Computed values

According to HSE06, a neutral Al vacancy (site 2 of 6) in Al3N2P (Cm) (36-atom cell) has a computed widest band gap in the vicinity of the Fermi level of 0.941 eV and a computed E_gap (HOMO-LUMO) of 0.000 eV.
According to BLYP, a neutral La antisite on the Au site (LaAu) in LaAuO₃ (#11) (30-atom cell) has a computed widest band gap in the vicinity of the Fermi level of 1.895 eV and a computed E_gap (HOMO-LUMO) of 1.895 eV.
At the PBEsol level, Co substituting for Fe in Ca2FeSbO6 (P21/c) (1 in 4) (remark: not the ground state; doubtful: the moment doesn't fit the electron count, so bands are partly filled on this k-mesh) shows a computed widest band gap in the vicinity of the Fermi level of 0.254 eV and a computed E_gap (HOMO-LUMO) of 0.000 eV.
At the LDA level, a neutral N vacancy in GaAl4NAs4 (Cm) (50-atom cell) (remark: doubtful: the moment doesn't fit the electron count, so bands are partly filled on this k-mesh) shows a computed widest band gap in the vicinity of the Fermi level of 0.360 eV and a computed E_gap (HOMO-LUMO) of 0.000 eV.
At the HSE06 level, Ti substituting for Sn in Zn2SnSe4 (I-42m) (1 in 5) shows a computed widest band gap in the vicinity of the Fermi level of 2.308 eV and a computed E_gap (HOMO-LUMO) of 2.308 eV.
According to HSE06, a neutral Ga antisite on the Al site (GaAl) in a sheet of GaAlS₃ (20-atom cell) has a computed widest band gap in the vicinity of the Fermi level of 3.366 eV and a computed E_gap (HOMO-LUMO) of 3.366 eV.
At the GW (G0W0 from r²SCAN) level, a Fe substitutional on P (FeP) (site 1 of 2) in CdP₂ (#33) (1 in 16) shows a computed widest band gap in the vicinity of the Fermi level of 1.461 eV and a computed E_gap (HOMO-LUMO) of 1.461 eV. Experiment gives undoped CdP2 (P43212) a band gap of 2.02 eV (single crystal, 293 K).
At the HSE06 level, a neutral Cr vacancy in AuCr4GaS8 (F-43m) (28-atom cell) (remark: not the ground state) shows a computed widest band gap in the vicinity of the Fermi level of 0.601 eV, a computed E_gap (HOMO-LUMO) of 0.601 eV, a total magnetic moment per cell of 18 μ_B and a largest on-site spin moment of 3.064 μ_B.
At the HSE06 level, a Si substitutional on Ga (SiGa) (site 1 of 2) in Cs₃GaP₂ (#14) (1 in 8) shows a computed widest band gap in the vicinity of the Fermi level of 0.906 eV, a computed E_gap (HOMO-LUMO) of 0.701 eV, a total magnetic moment per cell of 1 μ_B and a largest on-site spin moment of 0.133 μ_B.
According to HISS, a neutral Ag vacancy (site 2 of 2) in AgPS4 (P-1) (36-atom cell) (remark: doubtful) has a computed widest band gap in the vicinity of the Fermi level of 1.524 eV.
At the vdW-DF3-opt2 level, Pb₇S₆Se (#148) shows a computed widest band gap in the vicinity of the Fermi level of 0.382 eV and a computed E_gap (HOMO-LUMO) of 0.382 eV.
At the rSCAN level, a neutral Al-on-In antisite in In2GaAl4P7 (Imm2) (28-atom cell) shows a computed widest band gap in the vicinity of the Fermi level of 1.699 eV and a computed E_gap (HOMO-LUMO) of 1.699 eV.
At the HSE06 level, InGa₃Al₃As₇ (#160) shows a computed widest band gap in the vicinity of the Fermi level of 1.106 eV and a computed E_gap (HOMO-LUMO) of 1.106 eV.
According to BLYP, a neutral O vacancy (site 1 of 3) in BaSnNb2O8 (P-1) (36-atom cell) has a computed widest band gap in the vicinity of the Fermi level of 2.658 eV and a computed E_gap (HOMO-LUMO) of 2.658 eV.
According to B1WC, GaNbO₄ (#109) has a computed widest band gap in the vicinity of the Fermi level of 3.330 eV and a computed E_gap (HOMO-LUMO) of 3.330 eV.
At the RS-DDH level, Cr substituting for Cu in MgCu2SiS4 (Pmn21) (1 in 8) shows a computed widest band gap in the vicinity of the Fermi level of 2.206 eV, a computed E_gap (HOMO-LUMO) of 2.206 eV, a total magnetic moment per cell of 5 μ_B and a largest on-site spin moment of 3.974 μ_B. Experimentally, undoped MgCu2SiS4 (Pmn21) has a band gap of 3.2 eV (powder, UV/Vis/NIR diffuse reflectance).